Simulation summary

Formula, Symmetry, Case, Theory, Result, observed
zinc-blende InSb, F-43m, -, DFT (PBE), unit cell dimension a 6.628 Å; ρ 5.396 g/cm^3; mean nearest-neighbour (NN) spacing 2.870 Å, "a = 6.46 Å (zincblende, single crystal, 300 K), density = 5.82 g/cm³ (sphalerite)"
CoNi₂Cu, P4mm, -, DFT (PBE), unit cell dimension a 2.493 Å; unit-cell edge length c 7.170 Å; ρ 8.938 g/cm^3; mean nearest-neighbour (NN) spacing 2.479 Å; shortest center-to-vertex distance in the Co coordination polyhedron 2.465 Å; largest Co–ligand distance in the first coordination shell 2.565 Å, -
Y₂GaVO₇, Cm, -1.5% axial strain in the [010] direction, DFT (PBEsol), unit cell dimension a 6.910 Å; b lattice parameter 9.102 Å; unit-cell edge length c 5.076 Å; ρ 4.361 g/cm^3; mean nearest-neighbour (NN) spacing 1.842 Å; shortest center-to-vertex distance in the V coordination polyhedron 1.677 Å, -
MnFeCo3Ni3, P-4m2, +1% biaxial strain in the (001) plane, DFT (PBE), unit cell dimension a 3.596 Å; unit-cell edge length c 6.953 Å; ρ 8.563 g/cm^3; mean nearest-neighbour (NN) spacing 2.492 Å; shortest center-to-vertex distance in the Ni coordination polyhedron 2.483 Å; largest Ni–ligand distance in the first coordination shell 2.543 Å, -
HfZr₃O₈, P4/mmm, under 5 GPa, DFT (PBEsol), unit cell dimension a 3.552 Å; unit-cell edge length c 10.05 Å; ρ 7.596 g/cm^3; mean nearest-neighbour (NN) spacing 2.173 Å; shortest center-to-vertex distance in the O coordination polyhedron 2.167 Å; largest O–ligand distance in the first coordination shell 2.180 Å, -
SrC₂N₂S₂, C2/c, -, DFT (PBEsol), unit cell dimension a 9.924 Å; b lattice parameter 6.518 Å; unit-cell edge length c 8.010 Å; ρ 2.612 g/cm^3; mean nearest-neighbour (NN) spacing 1.520 Å; conventional-cell β 90.77 deg, "a = 9.855, b = 6.629, c = 8.196 Å (diffraction, on the paper's own axes)"
EuIr₂Pb₂, P4/nmm, -, PBE+U, unit cell dimension a 4.646 Å; unit-cell edge length c 11.29 Å, -
YNbSe2Te2, P-6m2, at 4 GPa, r²SCAN+D3(BJ), unit cell dimension a 3.806 Å; unit-cell edge length c 12.04 Å; ρ 6.542 g/cm^3; mean nearest-neighbour (NN) spacing 2.786 Å; shortest center-to-vertex distance in the Te coordination polyhedron 2.798 Å; largest Te–ligand distance in the first coordination shell 2.798 Å, -
Ga₄SeS₃, P3m1, "(0001) biaxial strain, ε = +0.75%", PBE+D3(BJ), unit cell dimension a 3.676 Å; unit-cell edge length c 15.51 Å; ρ 4.152 g/cm^3; mean nearest-neighbour (NN) spacing 2.394 Å; shortest center-to-vertex distance in the S coordination polyhedron 2.373 Å; largest S–ligand distance in the first coordination shell 2.376 Å, -
YInO₃, R32, -, DFT (PBE), unit cell dimension a 5.668 Å; unit-cell edge length c 15.18 Å; ρ 5.936 g/cm^3; mean nearest-neighbour (NN) spacing 2.200 Å, -
LaCu₂, P6/mmm, -, DFT (PBEsol), unit cell dimension a 4.272 Å; unit-cell edge length c 3.741 Å; ρ 7.472 g/cm^3; mean nearest-neighbour (NN) spacing 2.676 Å, "a = 4.346, c = 3.807 Å (AlB2 type, X-ray powder diffraction)"
ZrTiPd₂Sn₂, P4̄m2, under 4 GPa, DFT (PBEsol), unit cell dimension a 4.358 Å; unit-cell edge length c 6.166 Å; ρ 8.355 g/cm^3; mean nearest-neighbour (NN) spacing 2.661 Å; shortest center-to-vertex distance in the Zr coordination polyhedron 2.696 Å; largest Zr–ligand distance in the first coordination shell 2.696 Å, -
chalcopyrite ZnGeAs₂, -, "(001) biaxial strain, ε = +4.5%", DFT (r2SCAN), unit cell dimension a 5.929 Å; unit-cell edge length c 10.72 Å; ρ 5.071 g/cm^3; mean nearest-neighbour (NN) spacing 2.480 Å; shortest center-to-vertex distance in the Ge coordination polyhedron 2.471 Å; largest Ge–ligand distance in the first coordination shell 2.471 Å, "unstrained ZnGeAs2 (chalcopyrite, I-42d): a = 5.672, c = 11.153 Å (298 K), density = 5.32 g/cm³"
Zn₃SiO₅, P4/nmm, -, DFT (PBE), unit cell dimension a 6.466 Å; unit-cell edge length c 4.737 Å; ρ 5.102 g/cm^3; mean nearest-neighbour (NN) spacing 1.812 Å; shortest center-to-vertex distance in the Zn coordination polyhedron 1.913 Å; largest Zn–ligand distance in the first coordination shell 2.386 Å, -
PdCoGaAl, P4mm, at 6 GPa, DFT (PBEsol), unit cell dimension a 2.848 Å; unit-cell edge length c 6.113 Å; ρ 8.774 g/cm^3; mean nearest-neighbour (NN) spacing 2.481 Å; shortest center-to-vertex distance in the Ga coordination polyhedron 2.438 Å; largest Ga–ligand distance in the first coordination shell 2.848 Å, -
Mg₂Zn₃O₅, Imm2, "(010) biaxial strain, ε = +1.5%", DFT (r2SCAN), unit cell dimension a 3.277 Å; b lattice parameter 15.88 Å; unit-cell edge length c 4.626 Å; ρ 4.480 g/cm^3; mean nearest-neighbour (NN) spacing 1.979 Å; shortest center-to-vertex distance in the Mg coordination polyhedron 1.974 Å, -
SrCdNi₄O₈, Imm2, -, PBE+U, unit cell dimension a 8.033 Å; b lattice parameter 9.050 Å; unit-cell edge length c 5.113 Å, -
gamma-CuBr, F-43m, +1% biaxial strain in the (111) plane, DFT (PBE), unit cell dimension a 5.742 Å; ρ 5.035 g/cm^3; mean nearest-neighbour (NN) spacing 2.486 Å; shortest center-to-vertex distance in the Cu coordination polyhedron 2.486 Å; largest Cu–ligand distance in the first coordination shell 2.488 Å, "unstrained CuBr (sphalerite, F-43m): density = 5.06 g/cm³; unstrained CuBr (zincblende, F-43m): a = 5.691 Å"
TiReS₂Te₂, P6̄m2, -, PBE+D3(BJ), unit cell dimension a 3.369 Å; unit-cell edge length c 12.23 Å; ρ 7.645 g/cm^3; mean nearest-neighbour (NN) spacing 2.575 Å, -
Al₂PSb, R3m, -, DFT (PBE), unit cell dimension a 4.139 Å; unit-cell edge length c 20.39 Å; ρ 3.403 g/cm^3; mean nearest-neighbour (NN) spacing 2.468 Å, -
Al₂AsSb, R3m, -, DFT (PBEsol), unit cell dimension a 4.188 Å; unit-cell edge length c 20.57 Å; ρ 3.995 g/cm^3; mean nearest-neighbour (NN) spacing 2.518 Å; shortest center-to-vertex distance in the Sb coordination polyhedron 2.614 Å; largest Sb–ligand distance in the first coordination shell 2.662 Å, -
CsKAgBiBr₆, F4̄3m, -, DFT (PBEsol), unit cell dimension a 11.15 Å; ρ 4.634 g/cm^3; mean nearest-neighbour (NN) spacing 2.992 Å; shortest center-to-vertex distance in the K coordination polyhedron 3.944 Å; largest K–ligand distance in the first coordination shell 3.944 Å, -
GeBiSbSe₄, I4̄m2, under 8 GPa, DFT (PBEsol), unit cell dimension a 5.523 Å; unit-cell edge length c 10.70 Å; ρ 7.316 g/cm^3; mean nearest-neighbour (NN) spacing 2.697 Å; shortest center-to-vertex distance in the Ge coordination polyhedron 2.613 Å; largest Ge–ligand distance in the first coordination shell 2.770 Å, -
Co₃Pt₃C, Fd3̄m, -, DFT (PBE), unit cell dimension a 11.19 Å, -
Ti₃Ni₃Al₂, Pm, +1% axial strain in the [001] direction, DFT (PBEsol), unit cell dimension a 5.048 Å; b lattice parameter 4.156 Å; unit-cell edge length c 5.354 Å; ρ 5.814 g/cm^3; mean nearest-neighbour (NN) spacing 2.495 Å; shortest center-to-vertex distance in the Ti coordination polyhedron 2.476 Å, -
LaYIn₂O₆, P4/mmm, under 1.5 GPa, DFT (r2SCAN), unit cell dimension a 4.103 Å; unit-cell edge length c 8.202 Å; ρ 6.656 g/cm^3; mean nearest-neighbour (NN) spacing 2.215 Å; mean bond length between the In site and its 6 nearest neighbours 2.051 Å, -
Na₃In, I4/mmm, -, DFT (PBEsol), unit cell dimension a 4.831 Å; unit-cell edge length c 9.817 Å; ρ 2.664 g/cm^3; mean nearest-neighbour (NN) spacing 3.416 Å; shortest center-to-vertex distance in the Na coordination polyhedron 3.416 Å; largest Na–ligand distance in the first coordination shell 3.443 Å, -
ScCr4As2, P42/mnm, -, DFT (PBE), unit cell dimension a 6.984 Å; unit-cell edge length c 4.024 Å, -
HfZrSnSe₆, -, two-dimensional (2D) nanosheet, DFT (PBEsol), unit cell dimension a 3.751 Å; b lattice parameter 19.66 Å; mean nearest-neighbour (NN) spacing 2.640 Å; separation of the outermost nuclei along the surface normal 3.413 Å; shortest center-to-vertex distance in the Se coordination polyhedron 2.602 Å; largest Se–ligand distance in the first coordination shell 2.805 Å, -
Li₂HfMoO₆, R3̄, -, DFT (LDA), unit cell dimension a 5.052 Å; unit-cell edge length c 14.01 Å; ρ 6.181 g/cm^3; mean nearest-neighbour (NN) spacing 1.926 Å, -
Ti₂SiGe, Pmmm, "(001) biaxial strain, ε = -1%", DFT (PBEsol), unit cell dimension a 3.591 Å; b lattice parameter 3.735 Å; unit-cell edge length c 4.413 Å; ρ 5.513 g/cm^3; mean nearest-neighbour (NN) spacing 2.591 Å; shortest center-to-vertex distance in the Si coordination polyhedron 2.591 Å, -
NiAs-type NiTe, -, -1% axial strain in the [0001] direction, DFT (PBEsol), unit cell dimension a 3.984 Å; unit-cell edge length c 5.129 Å; ρ 8.777 g/cm^3; mean nearest-neighbour (NN) spacing 2.599 Å; shortest center-to-vertex distance in the Te coordination polyhedron 2.633 Å; largest Te–ligand distance in the first coordination shell 2.633 Å, "unstrained NiTe (NiAs type, P63/mmc): a = 3.96, c = 5.35 Å; unstrained NiTe (imgreite, P63/mmc): density = 8.47 g/cm³ (calculated from X-ray cell)"